Simulation summary

[r2SCAN+rVV10] monoclinic Sr2Mg2Sb3 in #12: cell volume per atom = 31.1 A^3/atom
[r2SCAN+U] KFePaO5 in C2/c: cell volume per atom = 16.7 A^3/atom
[r2SCAN+U] monoclinic VAsO2Br in #11: cell volume per atom = 16.4 A^3/atom
[r2SCAN meta-GGA] orthorhombic Ca3Mg2In2 in #71: cell volume per atom = 29.0 A^3/atom
[r2SCAN+rVV10] orthorhombic Cd3AsCl3 in #62: cell volume per atom = 26.7 A^3/atom; vs measured: volume 26.93 Å³/atom (diffraction)
[r2SCAN meta-GGA] cubic Li6VO5Cl in #216: cell volume per atom = 11.4 A^3/atom
[r2SCAN meta-GGA] monoclinic Cd3SeF4 in #9: cell volume per atom = 17.7 A^3/atom
[r2SCAN+rVV10] monoclinic Ba6AgSe2I3 in #12: cell volume per atom = 40.3 A^3/atom
[r2SCAN meta-GGA] CuAl2O4 in Cm: cell volume per atom = 9.4 A^3/atom; vs measured: CuAl2O4 (Fd-3m): volume 9.40 Å³/atom (diffraction)
[r2SCAN meta-GGA] TiCrAg in P4/nmm: cell volume per atom = 15.7 A^3/atom
[r2SCAN meta-GGA] BaSrCu2O4 in Amm2: cell volume per atom = 15.4 A^3/atom
[r2SCAN+rVV10] triclinic C12H6N4O2S in #2: cell volume per atom = 10.2 A^3/atom
[r2SCAN meta-GGA] γ′-NbCo3: cell volume per atom = 11.9 A^3/atom
[r2SCAN+rVV10] Rh3Bi12Cl2 in Fddd: cell volume per atom = 28.0 A^3/atom
[r2SCAN+U+rVV10] triclinic C7H11NNiO8 in #2: cell volume per atom = 8.9 A^3/atom
[r2SCAN+rVV10] Y6BiSb2Te3 in C2/m: cell volume per atom = 29.6 A^3/atom
[r2SCAN meta-GGA] tetragonal Zr5Cr in #123: cell volume per atom = 22.1 A^3/atom
[r2SCAN+U] triclinic Co2FeV3(PO4)6 in #1: cell volume per atom = 11.9 A^3/atom
[r2SCAN meta-GGA] orthorhombic Pd3Cu2Au3 in #47: cell volume per atom = 15.1 A^3/atom
[r2SCAN+rVV10] monoclinic CsSe2 in #15: cell volume per atom = 35.2 A^3/atom
[r2SCAN meta-GGA] orthorhombic Y2SiO4Se in #57: cell volume per atom = 14.1 A^3/atom
[r2SCAN meta-GGA] MgPt6Al5 in C2/m: cell volume per atom = 14.6 A^3/atom
[r2SCAN meta-GGA] tetragonal FeNiPdPt in #119: cell volume per atom = 13.4 A^3/atom
[r2SCAN meta-GGA] tetragonal Y2RuIr3Ga4 in #115: cell volume per atom = 18.0 A^3/atom